DFT results

1. LiMnPO4 (Pnma): r2SCAN0 (remark: in its own antiferromagnetic order) net magnetic moment μ 0.00 Bohr magnetons per atom
2. scheelite calcium tungstate: revTPSS compression modulus 78 GPa; vs lab value: bulk modulus 78 GPa
3. rocksalt yttrium monosulfide (Fm-3m, #225): revPBE+D3 compression modulus 104 GPa; vs lab value: bulk modulus 96.95 GPa (single crystal, from ultrasonic single-crystal elastic constants)
4. V5Ge3 (I4/mcm, #140): MS2 (remark: in its own antiferromagnetic order) net magnetic moment μ 0.00 Bohr magnetons per atom
5. AlBr3 (P21/c): MS2 (remark: it relaxed far from the starting structure) theoretical E_gap 5.03 eV
6. Bi3O4Cl (C2/c): SCAN unit cell dimension a 19.254 angstrom, unit-cell parameter b 5.686 angstrom, lattice parameter c 5.706 angstrom, lattice angle β 106.00 °
7. Na2Zn3(SeO3)4 (C2/c): RPBE ΔE_f -1.08 eV/atom
8. zincblende zinc selenide (F-43m, #216): r2SCAN+D4 compression modulus 67 GPa; vs lab value: bulk modulus 62.4 GPa
9. cubic aluminum antimonide: r2SCAN+rVV10 compression modulus 57 GPa; vs lab value: bulk modulus 58 GPa (zincblende)
10. CdI2-type GeI2 (P-3m1), on the r2SCAN+rVV10 structure: G0W0@PBE theoretical direct band gap 2.74 eV; vs lab value: band gap 2.59 eV (optical measurement)
11. rock-salt BaO (Fm-3m): PET-OMat, harmonic, on a structure that the potential relaxed and DFT didn't TO phonon frequency at Γ 95.8 cm^-1; vs lab value: zone-centre TO phonon 132 cm⁻¹ (cubic)
12. CsHoZnTe3 (Cmcm, #63): r2SCAN+D3 (remark: 4f levels left out) theoretical direct band gap 1.74 eV; vs lab value: band gap 2.12 eV (approximate value)
13. CsErZnSe3 (Cmcm, #63), on the r2SCAN+rVV10 structure: DD-r2SCANH (remark: 4f levels left out) theoretical direct band gap 3.80 eV; vs lab value: optical gap 2.56 eV (for the face normal to the 10.9 Å axis, at an unstated temperature, by optical absorption, on a single crystal)
14. YLF (I4_1/a, #88): LDA top Γ-point phonon frequency ν_max with the long-range dipole-dipole (LO-TO) correction 605 cm^-1
15. 1T-TiTe2 (P-3m1): revPBE+D3 ΔE_f -0.70 eV/atom; vs lab value: formation enthalpy -50.9 kcal/mol, or -0.736 eV/atom
16. Sc2Co (I4/mcm, #140): vdW-DF3-opt2 unit cell dimension a 6.223 angstrom, lattice parameter c 5.592 angstrom; vs lab value: a = 6.375, c = 5.616 Å (CuAl2 type)
17. tellurium-I: HSE06 volume 36.5 Å³ per atom; vs lab value: volume 34.00 Å³/atom (diffraction)
18. B2 cobalt aluminide: r2SCAN+D4 unit cell dimension a 2.824 angstrom; vs lab value: a = 2.854 Å (β)
19. Li2WO3(TeO3) (P2_1/c, #14): vdW-DF3-opt2 volume 12.1 Å³ per atom; vs lab value: volume 12.21 Å³/atom (293 K, diffraction)
20. cobalt(II) fluoride (P4_2/mnm, #136): MS2 aggregate shear modulus 28.9 GPa, aggregate Young's modulus 79.6 GPa, isotropic Poisson's ratio 0.376, elastic stiffness coefficient c11 110 GPa, elastic stiffness coefficient c12 100 GPa, elastic stiffness coefficient c13 91.3 GPa; vs lab value: shear modulus 39.22 GPa (rutile, 298 K, Hill average from single-crystal elastic constants, resonance), Poisson's ratio 0.347 (rutile, 298 K, Hill average from single-crystal elastic constants, ultrasonic pulse)
21. rocksalt lithium bromide: revPBE+D3 compression modulus 32 GPa; vs lab value: bulk modulus 23.8 GPa
22. YNiAl (P-62m, #189): optB86b-vdW unit cell dimension a 6.912 angstrom, lattice parameter c 3.903 angstrom; vs lab value: a = 7.039 Å (single crystal, single-crystal X-ray diffraction)
23. cesium triborate (P2_12_12_1, #19), on the r2SCAN structure: HSE06 with spin-orbit coupling theoretical direct band gap 7.25 eV; vs lab value: optical gap 7.42 eV (absorption edge)
24. tantalum (Im-3m, #229): SCAN elastic stiffness coefficient c33 285 GPa, elastic stiffness coefficient c44 52.7 GPa, elastic stiffness coefficient c66 52.7 GPa; vs lab value: C44 82 GPa (bcc)